We ran PET-MAD-S 1.6+D3(BJ) (machine-learned potential) on InAlGa2TeSe3 (Cm) (-0.8% biaxial strain in the (100) plane) and found that its volume is 27.1 Å³/atom.
We ran GGA-PBEsol on trigonal InCdBiCl6 (P312, No. 149) and found that its volume is 30.9 Å³/atom.
As measured, GeSe (Pnma) has a volume of 22.91 Å³/atom (diffraction). We ran DFT-LDA on tetragonal germanium selenide (I4/m, No. 87) and found that its volume is 25.9 Å³/atom.
We ran MACE-MPA-0+D3(BJ) (machine-learned potential) on orthorhombic AgNCO (Cmcm, No. 63) ((100) plane strained biaxially by +2%) (remark: doubtful: it relaxed to a cell whose proportions differ from the given one's by over 8%) and found that its volume is 15.6 Å³/atom.
We ran MACE-MPA-0 (machine-learned potential) on tetragonal YScSbAsO8 (I-4m2, No. 119) and found that its volume is 13.5 Å³/atom.
When TiMo2Ir (F-43m) is calculated with MACE-MPA-0 (machine-learned potential), the volume is 15.3 Å³/atom.
When PbSe2 (I4/mcm) is calculated with r2SCAN meta-GGA, the volume is 27.3 Å³/atom.
We ran r2SCAN meta-GGA on tetragonal CoPd3 (P4/mmm, No. 123) ((001) plane strained biaxially by +2%) and found that its volume is 14.3 Å³/atom.
When tetragonal YMn2SiP (I4mm, No. 107) is calculated with HSE06 hybrid DFT (remark: doubtful), the volume is 16.8 Å³/atom.
When cubic Cs2RbAsF6 (Fm-3m, No. 225) is calculated with PET-MAD-S 1.6 (machine-learned potential), the volume is 20.9 Å³/atom.
We ran HSE06 hybrid DFT on monoclinic SnCSi6 (Cm, No. 8) and found that its volume is 18.7 Å³/atom.
We ran GGA-PBEsol on cubic Co3Si (Pm-3m, No. 221) ((111) plane strained biaxially by +1.5%) and found that its volume is 10.4 Å³/atom.
When Ca2PtAu (Amm2) is calculated with GGA-PBEsol, the volume is 23.2 Å³/atom.
We ran HSE06+D3(BJ) on TaNb3Se2 (P4mm) and found that its volume is 17.2 Å³/atom.
In the lab, unstrained GaAs (F-43m) shows a volume of 22.59 Å³/atom (diffraction). When SC16 gallium arsenide ((111) plane strained biaxially by +0.75%) is calculated with PBEsol+D3(BJ), the volume is 20.5 Å³/atom.
In experiments on P2O3 (P21/m), the volume is 16.60 Å³/atom (diffraction). When P2O3 (R3m) is calculated with SevenNet-l3i5+D3(BJ) (machine-learned potential), the volume is 16.5 Å³/atom.
We ran DFT-LDA on tetragonal BaCaMo2N2 (P-4m2, No. 115) and found that its volume is 18.1 Å³/atom.
When trigonal NaAlS2 (P-3m1, No. 164) is calculated with rSCAN, the volume is 17.9 Å³/atom.
When KCu2BiCl6 (R-3) is calculated with PBEsol+D3(BJ) (remark: doubtful: it relaxed to a cell whose proportions differ from the given one's by over 8%), the volume is 26.3 Å³/atom.
We ran r²SCAN-L on trigonal Sr3TiSn2O9 (P-3m1, No. 164) and found that its volume is 13.0 Å³/atom.
We ran HISS on Nb2IrPt5 (I4/mmm) and found that its volume is 15.2 Å³/atom.
We ran OFR2 on tetragonal ordered Mg0.4Cd0.6Se (I-4m2, No. 119) and found that its volume is 27.2 Å³/atom.
We ran r2SCAN meta-GGA on tetragonal Na2GeN2 (I4/mmm, No. 139) ((100) plane strained biaxially by -0.75%) and found that its volume is 16.1 Å³/atom.
When orthorhombic ordered In0.5Ga0.5N (Pmc21, No. 26) is calculated with DFT-LDA, the volume is 13.0 Å³/atom.
We ran r²SCAN+D3(BJ)-ATM on tetragonal LuInGa2N4 (I-4, No. 82) and found that its volume is 13.5 Å³/atom.
Experimentally, PbSe (Fm-3m) at ambient pressure has a volume of 28.67 Å³/atom (298 K, diffraction). We ran GFN1-xTB (tight binding) on rock-salt PbSe (Fm-3m) (at 2 GPa) and found that its volume is 25.5 Å³/atom.
We ran GGA-PBEsol on orthorhombic TiW (Cmmm, No. 65) and found that its volume is 15.6 Å³/atom.
We ran GGA-PBEsol on orthorhombic ordered Si0.5Ge0.25Sn0.25 (Fmm2, No. 42) (under 2 GPa) and found that its volume is 24.5 Å³/atom.
When rhombohedral rhodium aluminide (R-3m, No. 166) is calculated with DFT-LDA, the volume is 12.8 Å³/atom.
When monoclinic gold monosulfide (C2/m, No. 12) ((100) plane strained biaxially by -2.25%) is calculated with HSE06+D3, the volume is 22.3 Å³/atom.
We ran r2SCAN meta-GGA on trigonal LiIrS2 (P-3m1, No. 164) and found that its volume is 15.9 Å³/atom.
We ran GGA-PBEsol on monoclinic ordered Ta0.5Nb0.5Pt (C2/m, No. 12) ((001) plane strained biaxially by +0.8%) and found that its volume is 16.1 Å³/atom.